Calculated properties

Task: estimate the PBEsol result for trigonal Rb2TiCl6 in P-3m1, trigonal (remark: without LO-TO splitting).
Answer: highest phonon wavenumber at q = 0 (without LO–TO splitting) 324 cm^-1

Q: What does AM05 give for orthorhombic PdNi2AgSn2 in Cmmm, orthorhombic?
A: The formation enthalpy is -0.16 eV per atom.

Task: estimate the PBEsol result for Fe7Pd in R-3m.
Answer: bulk modulus K 175 GPa

Task: estimate the MACE-MPA-0 (machine-learned potential) result for LiNbO3-type ZnGeO3.
Answer: average volume per atom 9.9 Å³/atom

Q: What does MACE-MPA-0 (machine-learned potential) give for tetragonal HfTiAu2 in P4mm, tetragonal?
A: The lowest Γ-point phonon frequency excluding acoustic modes (imaginary reported as negative) is 91.95 cm^-1.

Q: What does AM05 give for trigonal Cd3HgSe2Te2 in P3m1, trigonal?
A: The formation enthalpy is -0.41 eV per atom.

Task: estimate the HSE06 result for HfNb5Pd2 in Immm (-1% biaxial strain in the (100) plane).
Answer: calculated VBM–CBM gap 0.00 eV

Q: What does RS-DDH+SOC give for monoclinic RbK2TlBr4 in P2/m, monoclinic (+3.6% biaxial strain in the (001) plane, other dimensions held)?
A: The calculated VBM–CBM gap is 5.81 eV.

Task: estimate the LDA result for hexagonal BaSr3Ga4Si4 in P-6m2, hexagonal.
Answer: D(E) averaged from about 0.4 eV below to about 0.4 eV above EF 0.391 states/eV per atom

Q: What does r2SCAN+rVV10 give for stannite-type Ag2ZnSnS4?
A: The average volume per atom is 22.6 Å³/atom.

Q: What does r2SCAN+SOC give for rhombohedral Ta2W3Ru2 in R-3m, rhombohedral?
A: The calculated VBM–CBM gap is 0.00 eV.

Task: estimate the LAK result for 3C-SiC in F-43m (+3% biaxial strain in the (111) plane).
Answer: average volume per atom 11.0 Å³/atom
Measurements on unstrained SiC (F-43m) find a volume of 10.35 Å³/atom (diffraction).